{"formula": "Zr2P2S", "sg": "#194", "xc": "PBEsol", "density of states at the Fermi energy [states/eV per atom]": 0.060}
{"formula": "Y3Sc2GaN6", "sg": "#10", "xc": "PET-OMat-S (machine-learned potential)", "lowest optical-branch frequency at the BZ center (negative for an imaginary mode) [cm⁻¹]": -85.27}
{"formula": "Ag3Bi", "sg": "#221", "xc": "r²SCAN", "enthalpy of formation [eV atom⁻¹]": 0.1}
{"formula": "CoFe", "sg": "#187", "case": "(0001) in-plane biaxial strain of -1.5%", "lab value": "unstrained CoFe (Pm-3m): volume = 11.66 Å³/atom (diffraction)", "xc": "SevenNet-l3i5 (machine-learned potential)", "atomic volume [Å³/atom]": 11}
{"formula": "CoCO3", "sg": "R-3c", "case": "on the lattice of MnCO3", "xc": "B3LYP", "net spin moment [Bohr magnetons per atom]": 0.0}
{"formula": "ScInSe3", "sg": "#119", "case": "(001) in-plane biaxial strain of +3%", "xc": "PET-OMAD-S (machine-learned potential)", "atomic volume [Å³/atom]": 27}
{"formula": "CuTiO2", "sg": "#166", "xc": "WC", "atomic volume [Å³/atom]": 11}
{"formula": "lead(II) bromide", "case": "sheet", "xc": "BLYP", "theoretical Eg (direct) [eV]": 3.225}
{"formula": "PdAuSn6Bi2", "sg": "#3", "case": "(100) in-plane biaxial strain of -1.2%", "xc": "PBEsol", "elastic strain energy [meV per atom]": 1.872, "half-trace of the in-plane stress tensor (compression negative) [GPa]": -0.944}
{"formula": "Sn2Si3C5", "sg": "#160", "case": "(10-10) in-plane biaxial strain of +3%", "xc": "MACE-MPA-0 (machine-learned potential)", "elastic strain energy [meV per atom]": 24.28, "half-trace of the in-plane stress tensor (compression negative) [GPa]": 9.698}
{"formula": "Hf3ZrO8", "sg": "#25", "xc": "PET-OMat-S+D3(BJ) (machine-learned potential)", "atomic volume [Å³/atom]": 11}
{"formula": "Pb4CdSnTe6", "sg": "#164", "xc": "PBE", "remark": "without LO-TO splitting", "ω_max(Γ) [cm⁻¹]": 123}
{"formula": "InGe", "sg": "#119", "xc": "PBEsol", "atomic volume [Å³/atom]": 22}
{"formula": "Al8Te2Se3S3", "sg": "#156", "xc": "PBE+D3(BJ)", "CBM effective mass [m_0]": 0.50}
{"formula": "sodium zinc fluoride", "sg": "#62", "case": "(001) in-plane biaxial strain of +1.5%", "lab value": "NaZnF3 (Pnma): a = 5.579, b = 7.765, c = 5.409 Å (293 K, diffraction, on the paper's own axes)", "xc": "r²SCAN", "cell length a [Å]": 5.677, "unit cell dimension b [Å]": 7.822, "cell length c [Å]": 5.280, "mass density [g/cm³]": 4.119, "mean NN distance [Å]": 2.080, "minimum first-shell coordination distance d_min of Na [Å]": 2.265}
{"formula": "Fe4Co3Mn", "sg": "#229", "xc": "PET-OMat-S (machine-learned potential)", "remark": "without LO-TO splitting", "ω_max(Γ) [cm⁻¹]": 314}
{"formula": "SnZnO2", "sg": "P4/nmm", "xc": "LDA", "enthalpy of formation [eV atom⁻¹]": -1.3}
{"formula": "Ge8SSe7", "sg": "Cm", "case": "-0.75% uniaxial strain along [010]", "xc": "GLLB-SC", "remark": "doubtful", "orientationally averaged effective hole mass (harmonic average) [m_0]": 0.445}
{"formula": "Ga2AlAs3", "sg": "#44", "case": "(001) in-plane biaxial strain of +2%", "xc": "PBEsol+D3(BJ)", "CBM effective mass [m_0]": 0.06}
{"formula": "molybdenum disulphide", "case": "sheet, -1.6% in-plane biaxial strain", "xc": "r²SCAN", "EA [eV]": 4.2}
{"formula": "CuCl2", "case": "sheet, +0.5% biaxial strain in its plane", "xc": "CHGNet 0.3.0 (machine-learned potential)", "elastic strain energy [meV per atom]": 0.202, "mean in-plane stress (σxx + σyy)/2 (negative in compression) [N/m]": 0.167}
{"formula": "SrAs2O6", "sg": "P-31m", "xc": "PBE", "orientationally averaged effective hole mass (harmonic average) [m_0]": 3.136}
{"formula": "MnCdTe2", "sg": "#160", "case": "opposite spins on successive (10-11) layers", "xc": "PBEsol0", "net spin moment [Bohr magnetons per atom]": 0.0}
{"formula": "In3BP3Sb", "sg": "#156", "xc": "PBEsol", "theoretical band gap [eV]": 0.0}